Calculated properties

Crystal; Symmetry; Method; Result; expt.
Mg2BeHgZn2S6; C2, #5; DFT (r2SCAN); volume per atom 20.5 Å³/atom; -
rubidium potassium gold arsenide (RbKAuAs); Ama2, #40; DFT (PBEsol); incompressibility 21 GPa; -
Hf2PdAg intermetallic; P4/mmm, #123; MACE-MPA-0 (machine-learned potential); "stiffness matrix element C44 48.29 GPa; polycrystalline Poisson's ratio ν (Hill average) 0.404; polycrystalline longitudinal sound velocity 3.579 km/s; polycrystalline shear wave velocity 1.434 km/s; θ_D from the mean sound velocity 180.8 K"; -
sodium indium oxide (NaInO2); I-42d, #122; hybrid DFT (HSE06); calculated band gap 2.90 eV; NaInO2 (R-3m): optical gap = 3.85 eV (from a Tauc plot, at an unstated temperature, by diffuse reflectance, on a powder)